DFT results

Within EAM (force field), AlCu in Imma, no. 74 is found to have a volume of 14.5 Å³/atom. Experiment gives AlCu (C2/m) a volume of 14.03 Å³/atom (diffraction).